According to MACE-MPA-0 (machine-learned potential), CuMn4Ti5 in P4/mmm, #123 has a volume of 13 Å³ per atom.

According to DFT (PBEsol), niobium monocarbide in P-6m2, #187 (-0.8% uniaxial strain along [0001]) has a density of states within about 0.2 eV of the Fermi level of 0.813 states/eV per atom, a mean Fermi velocity of 3.666 10⁵ m/s, an energy relative to the unstrained cell of 1.614 meV/atom and a uniaxial stress, positive in tension of -5.362 GPa.

According to optB88-vdW, Sn3Se2Te in P-3m1, #164 has a lowest optical phonon at the zone centre (negative if imaginary) of -38.37 cm⁻¹.

According to SevenNet-0 (machine-learned potential), Rh5Ni in Cmmm has a formation energy of 0.0 eV per atom.

At the DFT-LDA level, Ga6AgBa in P4/mmm, #123 (remark: doubtful) shows a density of states within about 0.2 eV of the Fermi level of 0.333 states/eV per atom.

At the DFT (PBEsol) level, Al6Zn2HfLu3 in R3m, #160 shows a density of states within about 0.4 eV of the Fermi level of 0.581 states/eV per atom.

Experiment gives CdSe (P63mc) a volume of 28.05 Å³/atom (diffraction). At the HSEsol level, CdSe in Fm-3m shows a volume of 22 Å³ per atom.

According to r2SCAN meta-GGA, Nb3Mo3PbGe in R3 has a density of states within about 0.2 eV of the Fermi level of 0.423 states/eV per atom, a shear modulus (Hill average) of 97.61 GPa, a Young's modulus (Hill average) of 252.5 GPa, an elastic constant C11 of 330.0 GPa, an elastic constant C12 of 135.7 GPa and an elastic constant C13 of 147.4 GPa.